compound  space group  measured  theory  remark  E_form [eV atom⁻¹]
trigonal TiPt3S6Te2  P3m1  -  r2SCAN+rVV10  doubtful: it includes the strain energy of another functional's geometry  -0.3
rhombohedral HgSnS2  R-3m  -  PET-OMat-S (machine-learned potential)  -  -0.2
triclinic BaB2ZrS3O3  P1  -  r2SCAN meta-GGA  -  -2.2
hexagonal magnesium silicide  P-62m  Mg2Si (Fm-3m): formation enthalpy = -67 kJ/mol, or -0.23 eV/atom  PET-MAD-S 1.6 (machine-learned potential)  -  -0.1